Calculated properties

DFT-HSE06 gives rhombohedral Cu1 F6 Sb1 [R-3] a calculated direct band gap of 0.74 eV, a calculated fundamental gap including spin–orbit effects of 0.72 eV and a calculated minimum direct band gap with spin-orbit coupling of 0.72 eV.
DFT-HSE06 gives orthorhombic Ag2 Cr1 F8 Ga1 [Cmmm] a calculated direct band gap of 4.06 eV.
DFT-HSE06 gives monoclinic S2 Si1 [C2] a calculated direct band gap of 3.92 eV and a calculated fundamental gap including spin–orbit effects of 3.70 eV.
DFT-HSE06 predicts that PdN2O2 [R-3m] has a calculated direct band gap of 3.50 eV and a calculated fundamental gap including spin–orbit effects of 3.01 eV.
DFT-HSE06 gives monoclinic C8H7BrO4 [P21/c] a calculated direct band gap of 2.95 eV and a calculated fundamental gap including spin–orbit effects of 2.94 eV.
DFT-HSE06 predicts that triclinic Fe2 Mn3 O24 P6 W1 [P1] has a calculated direct band gap of 1.62 eV and a calculated fundamental gap including spin–orbit effects of 1.61 eV.
DFT-HSE06 gives monoclinic F6 Fe1 Ti1 [C2] a calculated direct band gap of 2.32 eV.
DFT-HSE06 predicts that orthorhombic Br3 Na1 Sn1 [Cmc21] has a calculated direct band gap of 3.18 eV, a calculated fundamental gap including spin–orbit effects of 2.89 eV and a calculated minimum direct band gap with spin-orbit coupling of 3.05 eV.
DFT-HSE06 gives Rb3Pr3ZrS8 [R-3m] (remark: 4f levels left out) a calculated direct band gap of 2.71 eV.
DFT-HSE06 gives triclinic Au1 F10 Nb1 [P-1] a calculated direct band gap of 3.97 eV, a calculated fundamental gap including spin–orbit effects of 3.93 eV and a calculated minimum direct band gap with spin-orbit coupling of 3.95 eV.
DFT-HSE06 gives trigonal Br1 Ga1 Hg1 [P3m1] a calculated direct band gap of 1.64 eV and a calculated fundamental gap including spin–orbit effects of 0.00 eV.
DFT-HSE06 gives Ag3AuCl8 [C2/m] a calculated direct band gap of 0.99 eV.
GW (G0W0 from r²SCAN) predicts that β-TeO3 has a calculated direct band gap of 3.39 eV, a quasi-particle pole strength at the valence band top of 0.75, a quasiparticle weight at the conduction band minimum of 0.80, a calculated fundamental gap including spin–orbit effects of 3.37 eV and a calculated minimum direct band gap with spin-orbit coupling of 3.39 eV. Experimentally, it has a band gap of 3.25 eV (VF3-type rhombohedral (phase I, beta-TeO3), powder).
DFT-HSE06 gives monoclinic F2 Li3 O4 V2 [P21/m] a calculated direct band gap of 1.82 eV.
r²SCAN+rVV10 gives C5H7N3O2S [P21/c] a calculated direct band gap of 3.81 eV.
GW (G0W0 from r²SCAN) predicts that rhombohedral B2 In1 O6 Sc1 [R-3] has a calculated direct band gap of 7.12 eV, a quasi-particle pole strength at the valence band top of 0.79, a quasiparticle weight at the conduction band minimum of 0.84, a calculated fundamental gap including spin–orbit effects of 6.81 eV and a calculated minimum direct band gap with spin-orbit coupling of 7.11 eV.
DFT-HSE06 predicts that orthorhombic La1 Li1 S3 Sr1 [Pnma] has a calculated direct band gap of 2.81 eV and a calculated fundamental gap including spin–orbit effects of 2.79 eV.
DFT-HSE06 gives monoclinic Cd1 Na4 Se6 Si2 [C2] a calculated direct band gap of 3.41 eV and a calculated fundamental gap including spin–orbit effects of 3.17 eV.
DFT-HSE06 gives orthorhombic N1 Nb1 O2 Sr1 [Ima2] a calculated direct band gap of 2.63 eV and a calculated fundamental gap including spin–orbit effects of 2.61 eV. Experimentally, N1 Nb1 O2 Sr1 (alloy, I4/mcm) has a band gap of 1.9 eV (optical absorption edge).
DFT-HSE06 gives triclinic C15H12F3N3 [P-1] a calculated direct band gap of 3.17 eV and a calculated fundamental gap including spin–orbit effects of 3.16 eV.
DFT-HSE06 gives tetragonal Ba3 Cl1 In1 S4 [I4/mcm] a calculated direct band gap of 3.99 eV and a calculated fundamental gap including spin–orbit effects of 3.84 eV.
DFT-HSE06 predicts that rhombohedral Ca1 K2 O8 Zr3 [R3m] has a calculated direct band gap of 5.88 eV and a calculated fundamental gap including spin–orbit effects of 5.79 eV.
DFT-HSE06 gives tetragonal Br2 Cl1 Cs1 Tl2 [I4/mmm] a calculated direct band gap of 3.55 eV, a calculated fundamental gap including spin–orbit effects of 3.24 eV and a calculated minimum direct band gap with spin-orbit coupling of 3.24 eV.
DFT-HSE06 predicts that trigonal O6 Pt1 Sr1 W1 [P312] has a calculated direct band gap of 3.48 eV, a calculated fundamental gap including spin–orbit effects of 3.14 eV and a calculated minimum direct band gap with spin-orbit coupling of 3.14 eV.